Calculated properties

Compound  Space group  System  Functional  Cell volume per atom [A^3/atom]  experimental value
lead sesquioxide  P2_1/c, no. 14  +2.4% uniaxial strain along [100]  DFT-PBE  16.5  unstrained Pb2O3 (P21/c): volume 15.28 Å³/atom (diffraction)
ReSSe  P-6m2  -  rVV10  19.8  -
Ge7C  P-43m  -  DFT-PBE  20.6  -
InAl2Sb3  P3m1  at 4.5 GPa  MACE-MPA-0+D3(BJ) (machine-learned potential)  28.6  -
HfTiN2  P4/mmm, no. 123  +1.5% biaxial strain in the (001) plane  LAK  11.1  -
Sn2SSe2Te  P3m1, no. 156  -  PBE+D3(BJ)  25.8  -
LaAg2  P6/mmm, no. 191  -  DFT-PBEsol  23.2  -
AlGa3Sb4  P-43m, no. 215  -  PET-OMAD-S (machine-learned potential)  28.7  -
TlVGe2O6  C2/c, no. 15  -  PBE+U  13.6  -
KBSi2O6  P212121  at 3 GPa  DFT-r2SCAN  11.7  KBSi2O6 (P212121) at ambient pressure: volume 12.23 Å³/atom (diffraction)
Ca3PbF8  Cmmm, no. 65  +1.5% biaxial strain in the (001) plane  PET-MAD-S 1.6 (machine-learned potential)  14.7  -
silver  Fm-3m, no. 225  -  GFN1-xTB (tight binding)  18.9  volume 17.05 Å³/atom (293 K, diffraction)
Cd3ZnSe4  Pm  at 2 GPa  CHGNet 0.3.0 (machine-learned potential)  27.1  -
InBAs2  P3m1  -  DFT (LDA)  19.8  -
GeBi2S2Te2  Cm  -  DFT-PBEsol  29.5  -
CsCl-type TiCo  -  -  EAM (force field)  14.2  -
Ta3WC4  C2/m, no. 12  C2/m order with 46% unlike pairs  SevenNet-l3i5 (machine-learned potential)  11.1  -
Na3Ag2  P4/mmm, no. 123  -  CHGNet 0.3.0 (machine-learned potential)  25.8  -
CsCdI2Br  Pmmm, no. 47  -1.2% uniaxial strain along [010]  DFT-PBEsol  37.5  -
GaInAlN3  C2/m, no. 12  -  DFT-PBEsol  10.1  -
Mn3S4  Fd-3m, no. 227  +3.6% biaxial strain in the (111) plane  MACE-MPA-0 (machine-learned potential)  18.3  -
Ba2VNbO6  P4/mmm, no. 123  -  MACE-MPA-0 (machine-learned potential)  14.0  -
h-boron nitride  -  +3% biaxial strain in the (0001) plane  rev-vdW-DF2  9.6  unstrained BN (P63/mmc): volume 9.04 Å³/atom (diffraction)
LaBiSc2O6  P-3m1  -  DFT-PBEsol  14.6  -